Calculated properties

Ti3LaB in Pm-3m by LDA (remark: without LO-TO splitting) → highest zone-center phonon frequency 551 cm-1
SnGeSi14 in P-42m by PBEsol (remark: without LO-TO splitting) → highest zone-center phonon frequency 492 cm-1
hexagonal-diamond Ge in P63/mmc, -2.25% uniaxial strain along [11-20] by PET-OMAD-S (machine-learned potential) (remark: without LO-TO splitting) → highest zone-center phonon frequency 289 cm-1; vs measured: unstrained Ge (4-layer polytype, P63/mmc): highest zone-centre phonon = 299 cm⁻¹ (powder, Raman)
Cd3SSe2 in P3m1, #156 by PBE (remark: without LO-TO splitting) → highest zone-center phonon frequency 256 cm-1
Cu2GaAlO4 in P-3m1, -1% uniaxial strain along [11-20] by PBEsol (remark: without LO-TO splitting) → highest zone-center phonon frequency 777 cm-1
K2As2SnS6 in P-3, #147, in the Tl2As2SnS6 lattice by PBEsol (remark: without LO-TO splitting) → highest zone-center phonon frequency 389 cm-1
GaScO3 in R32, #155, in the GaAlO3 lattice by PBEsol (remark: without LO-TO splitting) → highest zone-center phonon frequency 805 cm-1
HfSnO4 in Cmmm, #65, under +1.5% shear between [010] and [001] by PET-OMat-S (machine-learned potential) (remark: without LO-TO splitting) → highest zone-center phonon frequency 737 cm-1